## rhombohedral TiMo3 (#166), (11-20) plane strained biaxially by +1.5%
optB88-vdW results
density of states within about 0.2 eV of the Fermi energy: 0.801 states/eV per atom
⟨v_F⟩: 5.431 10⁵ m/s

## monoclinic NbSn2Te6 (#12)
r²SCAN+D3(BJ) results
density of states within about 0.2 eV of the Fermi energy: 0.452 states/eV per atom

## tetragonal TaW4Cr4 (#139), (001) plane strained biaxially by +2%
HSE06 hybrid DFT results
density of states within about 0.2 eV of the Fermi energy: 0.379 states/eV per atom

## cubic Y3SiN (#221)
HSE06 hybrid DFT results
density of states within about 0.2 eV of the Fermi energy: 0.439 states/eV per atom

## tetragonal Zr3Fe2Cu (#123)
DFT-LDA results
density of states within about 0.2 eV of the Fermi energy: 0.782 states/eV per atom

## monoclinic AuAg (#11), using the AuIn cell parameters
r2SCAN meta-GGA results
density of states within about 0.2 eV of the Fermi energy: 0.281 states/eV per atom

## orthorhombic GeSn6C (#38)
SCAN results
density of states within about 0.2 eV of the Fermi energy: 0.275 states/eV per atom

## NiO (Fm-3m), +1.6% biaxial strain in the (001) plane, other dimensions held
DFT-LDA results
remark: not the ground state
density of states within about 0.2 eV of the Fermi energy: 0.925 states/eV per atom
⟨v_F⟩: 4.168 10⁵ m/s
highest spin moment of any atom: 0.000 μB
measured: unstrained NiO (rocksalt (cubic), antiferromagnetic, Fm-3m): ordered moment = 1.77 μB (for Ni)